Calculations on stumpflite (PtSb) ((0001) plane strained biaxially by +2%) with PET-OMAD-S (machine-learned potential) yield a volume of 21.1 Å³ per atom. In experiments on unstrained PtSb (P63/mmc), the volume is 20.10 Å³/atom (diffraction). Calculations on Ge6SeTe5 [Cm, no. 8] ((001) plane strained biaxially by +1%) with HSE06@PBE yield a computed smallest direct gap of 1.027 eV.